Calculations on KH4F5 [No. 20] with r2SCAN+rVV10 yield a net magnetization of 0.0 μB per atom.

Calculations on TlHg3O2F3 [No. 166] with r2SCAN+rVV10 yield an enthalpy of formation of -1.1 eV atom⁻¹.

With r2SCAN+rVV10, we obtain for SrSiP2 [No. 122] a bulk modulus K of 62 GPa.

With DFT-LDA, we obtain for NaFe4S4 [No. 65] a V/N of 16 Å³ per atom.

Calculations on LiScCuGa [No. 216] with r2SCAN meta-GGA yield an enthalpy of formation of -0.3 eV atom⁻¹.

With r2SCAN meta-GGA, we obtain for NaRh2B2 [No. 70] (spin-paired calculation) a crystallographic density D_x of 5.97 g/cm³, a cohesion energy of 5.20 eV atom⁻¹ and a DOS at the Fermi level of 0.238 per eV per atom.

Calculations on KCoSnO4 [No. 13] with r2SCAN+U yield a calculated electronic band gap of 3.1 eV.

Calculations on CrMoO3 [No. 148] with HSE06 hybrid DFT yield an enthalpy of formation of -2.0 eV atom⁻¹.

Calculations on eta-carbide Mo6Co6C with r2SCAN meta-GGA (remark: the magnetic order is undecided) yield a net magnetization of 0.7 μB per atom.

With DFT (PBE), we obtain for InGaS3 [Cmc21] a V/N of 25 Å³ per atom.

Calculations on Mn3ReN4 [No. 63] with r2SCAN meta-GGA yield a highest magnetic moment on any atom of 3.37 μ_B, a magnetization of 0.00 T, an absolute value of the spin polarization at E_F of 0.0 % and a ferromagnetic stabilization energy relative to the lowest competing magnetic order of -293 meV per magnetic atom.

With r2SCAN meta-GGA, we obtain for lithium aluminum nitride [No. 72] a crystallographic density D_x of 2.27 g/cm³, a decomposition energy ΔE_d (compound minus competing phases) of 51 meV atom⁻¹ and a cohesion energy of 3.93 eV atom⁻¹. As measured, Li3AlN2 (antifluorite type, Ia-3) has a density of 2.33 g/cm³.

With r2SCAN+U, we obtain for Mn(ClO4)2 [No. 148] an enthalpy of formation of -0.4 eV atom⁻¹.

Calculations on LiLu3O5 [C2] with r2SCAN meta-GGA yield an ε_∞ (r2SCAN) of 3.78.

With r2SCAN meta-GGA, we obtain for MnBi4 [Cmmm] a net magnetization of 0.0 μB per atom.

With DFT (PBE), we obtain for K2NiAs2 [Cmcm] a V/N of 28 Å³ per atom. Experimentally, K2NiAs2 (Cmcm) has a volume of 26.32 Å³/atom (diffraction).

With r2SCAN meta-GGA, we obtain for TlBa2PaO6 [No. 148] an enthalpy of formation of -2.9 eV atom⁻¹.

With DFT (PBEsol), we obtain for dimanganese phosphide [No. 189] a V/N of 11 Å³ per atom. In experiments on it, the volume is 12.26 Å³/atom (diffraction).

With r2SCAN+U, we obtain for K2MnBr5 [No. 123] a crystallographic density D_x of 3.22 g/cm³, a decomposition energy ΔE_d (compound minus competing phases) of 61 meV atom⁻¹ and a DOS at the Fermi level of 0.17 per eV per atom.

With HSE06 hybrid DFT, we obtain for Be3OF4 [Amm2] a calculated electronic band gap of 10.4 eV.

Calculations on LaNiB4 [No. 65] with r2SCAN meta-GGA yield a crystallographic density D_x of 6.09 g/cm³, a decomposition energy ΔE_d (compound minus competing phases) of 197 meV atom⁻¹, a cohesion energy of 5.95 eV atom⁻¹ and a DOS at the Fermi level of 0.22 per eV per atom.

With r2SCAN meta-GGA, we obtain for KBaRe2O6 [No. 225] a V/N of 12 Å³ per atom.

With r2SCAN meta-GGA, we obtain for TlLu2F7 [No. 65] a net magnetization of 0.0 μB per atom.

Calculations on thallium zinc phosphate [No. 4] with r2SCAN meta-GGA yield a V/N of 15 Å³ per atom.

Calculations on CsCuMgSe2 [No. 119] with DFT (PBE) yield an enthalpy of formation of -1.0 eV atom⁻¹.

With r2SCAN meta-GGA, we obtain for Ba4Se3Cl2 [No. 166] a crystallographic density D_x of 4.46 g/cm³, a decomposition energy ΔE_d (compound minus competing phases) of 23 meV atom⁻¹ and a cohesion energy of 4.59 eV atom⁻¹.

With r2SCAN+rVV10, we obtain for TlBiCd3Te5 [No. 160] a bulk modulus K of 38 GPa.

With r2SCAN meta-GGA, we obtain for potassium metaplumbate [No. 36] an ε_∞ (r2SCAN) of 3.43.

Calculations on MgTiN2 [No. 13] with DFT (PBE) yield an enthalpy of formation of -1.3 eV atom⁻¹.

With r2SCANh, we obtain for MnH2 [Fm-3m] a calculated electronic band gap of 0.0 eV.

With r2SCAN+U, we obtain for alpha-quartz silicon dioxide a crystallographic density D_x of 2.64 g/cm³. As measured, SiO2 (P3221) has a density of 2.6 g/cm³ (quartz, citrine variety).

Calculations on Fe5TiS8 [R-3m] with r2SCAN meta-GGA yield a crystallographic density D_x of 3.93 g/cm³, a decomposition energy ΔE_d (compound minus competing phases) of 25 meV atom⁻¹, a cohesion energy of 4.41 eV atom⁻¹ and a DOS at the Fermi level of 0.70 per eV per atom.